## GaAl2N3 (space group Immm)
HSE06@PBE results
calculated smallest direct gap: 3.924 eV
experiment: GaAl2N3 (alloy, P63mc): band gap = 4.87 eV (film, optical transmittance and reflectance)

## lead(II) oxide (space group P4/nmm), constrained to the SnO lattice
LDA results
calculated smallest direct gap: 1.542 eV
experiment: unstrained PbO (P4/nmm): smallest direct gap = 2.84 eV (300 K, optical absorption)

## WZ aluminum arsenide
r²SCAN results
calculated smallest direct gap: 2.282 eV
experiment: AlAs (F-43m): smallest direct gap = 3.0 eV (298 K)

## Ge1 Sb2 Se4 (space group I$\bar{4}$m2), P = 4 GPa
optB86b-vdW results
remark: doubtful: the gap is so narrow that the bands may be crossed or inverted
calculated smallest direct gap: 0.256 eV